A free-standing 2D crystal of Sn3BiSb5Te12 was studied in DFT (r2SCAN), where its mean NN distance equals 3.061 angstrom, its out-of-plane distance between the outermost atoms equals 11.11 angstrom, its cell length a equals 7.562 angstrom and its avg. NN distance at the Sn site (6 neighbors) equals 3.155 angstrom. Within MACE-MPA-0 (machine-learned potential), cubic Pb3NP (#221) (remark: without LO-TO splitting) is found to have a highest-frequency Γ mode without LO–TO splitting of 79 1/cm. Zr2AlC MAX phase (P63/mmc) was studied in DFT (r2SCAN), where its enthalpy of formation equals -0.78 eV atom⁻¹. Within rev-vdW-DF2, monoclinic cobalt dichloride (#12) (in the FeCl2 lattice) is found to have a total magnetic moment per atom of 0.00 μB per atom. cubic BeTe2 (#205) was studied in DFT-PBE, where its K0 equals 54 GPa. Within DFT-PBEsol, 4H-germanium (+2.25% biaxial strain parallel to (10-10)) is found to have an avg. in-plane stress (+ = tension) of 3.234 GPa. Within revTPSS, Cd2Al3GaS8 (C2) (+4.5% biaxial strain in the (010) plane) is found to have an average electron effective mass of 0.24 m0. Within PET-OMat-S (machine-learned potential), trigonal GaAlNSb (#156) is found to have an enthalpy of formation of -0.08 eV atom⁻¹. Within DFT-PBE, cubic nickel disilicide (#225) (under uniaxial strain of -3% in the [001] direction) is found to have a density of states within about 0.2 eV of the Fermi energy of 0.296 states/eV per atom, a mean Fermi velocity ⟨vF⟩ of 6.802 10⁵ m/s, an E(ε) − E(0) of 2.458 meV per atom and a longitudinal stress in uniaxial tension (+) or compression (−) of -2.183 GPa. Within PET-OMat-S (machine-learned potential), a free-standing 2D crystal of InAl2GaSe6 (+3.6% equibiaxial in-plane strain) is found to have an E(ε) − E(0) of 20.04 meV per atom and a mean normal membrane stress (tension positive) of 2.921 N/m. Within PET-OMat-S+D3(BJ) (machine-learned potential), B1 yttrium mononitride (under uniaxial strain of +1.6% in the [110] direction) is found to have an atomic volume of 14.5 Å³/atom. Experiment gives unstrained YN (Fm-3m) a volume of 14.65 Å³/atom (diffraction). cubic LiPb2O6I (#225) (-3% biaxial strain parallel to (111)) was studied in AM05 (remark: doubtful), where its mh* (harmonic average over directions) equals 1.019 m0. Within PBE0, cubic SrCaHf2O6 (#225) is found to have a theoretical band gap Eg of 6.06 eV. rhombohedral Cu2MgWO6 (#146) was studied in DFT-PBEsol, where its atomic volume equals 10.4 Å³/atom. orthorhombic PdNiGeSi (#31) was studied in rev-vdW-DF2, where its density of states within about 0.2 eV of the Fermi energy equals 0.257 states/eV per atom. Within GLLB-SC, trigonal WMoSeTe3 (#156) (-2.4% biaxial strain parallel to (0001)) is found to have a theoretical band gap Eg of 0.93 eV.